At the HSE06 level, InAl2N3 [P3m1] shows a computed band gap of 2.34 eV.
According to PBEsol, fluorite-type PtAl2 [Fm-3m] has a density of states within about 0.2 eV of the Fermi level of 0.390 states/eV per atom, a mean Fermi velocity of 9.981 10⁵ m/s, a Drude plasma energy (mean over directions) of 7.969 eV and a resistivity times mean free path, ρλ (mean over directions) of 8.218 10⁻¹⁶ Ω m².
At the PBE level, bcc niobium metal shows a density of states within about 0.2 eV of the Fermi level of 1.573 states/eV per atom, a mean Fermi velocity of 5.429 10⁵ m/s, a Drude plasma energy (mean over directions) of 8.993 eV and a resistivity times mean free path, ρλ (mean over directions) of 3.995 10⁻¹⁶ Ω m². In the lab, it shows a plasma energy of 7.21 eV (from infrared Drude fit, optical) and a product of resistivity and mean free path of 3.7 10⁻¹⁶ Ω m² (the empirical constant of Goodman and Kuhn).
According to PBEsol, GeSiC2 [P-4m2] (-0.5% uniaxial strain along [001]) has a lattice constant a of 3.159 Å, a lattice constant c of 4.430 Å, a density of 4.684 g/cm³, a mean distance to the nearest neighbour of 1.913 Å, a shortest distance from C to its first shell of neighbours of 1.895 Å and a longest distance from C to its first shell of neighbours of 1.965 Å.
According to GFN1-xTB (tight binding), diamond-cubic germanium [#227] (3 GPa) has a density of states within about 0.2 eV of the Fermi level of 0.032 states/eV per atom.
According to PBE+D3(BJ), CdZn3O4 [P-43m] (remark: without LO-TO splitting) has a top optical phonon of 534 cm-1.
According to PBEsol, fluorite-type In₂Au (+1.6% (001) biaxial strain, out-of-plane dimension fixed) has a phonon-limited resistivity at 300 K of 8.2 μΩ cm. Measurements on unstrained In2Au (Fm-3m) find a resistivity of 6.3 μΩ cm (273 K).
At the PBEsol+D3 level, AlCaSiH [#156] (-3% (0001) biaxial strain, out-of-plane dimension fixed) (remark: doubtful: the gap is so narrow that the bands may be inverted) shows a mean electron mass of 0.41 m_e.
According to PET-MAD-S 1.6 (machine-learned potential), B2 RuSc (+1% (001) biaxial strain, out-of-plane dimension fixed) (remark: without LO-TO splitting) has a top optical phonon of 199 cm-1.
According to PBE, InSc₂N₃ [#164] has a volume of 12.0 Å³/atom.
At the PBE0@PBE level, AlBaGeH [#156] (-1.6% uniaxial strain parallel to [0001]) shows a computed smallest direct gap of 2.096 eV.
At the PBE level, Hf2CuAl [P4/mmm] shows a volume of 17.8 Å³/atom.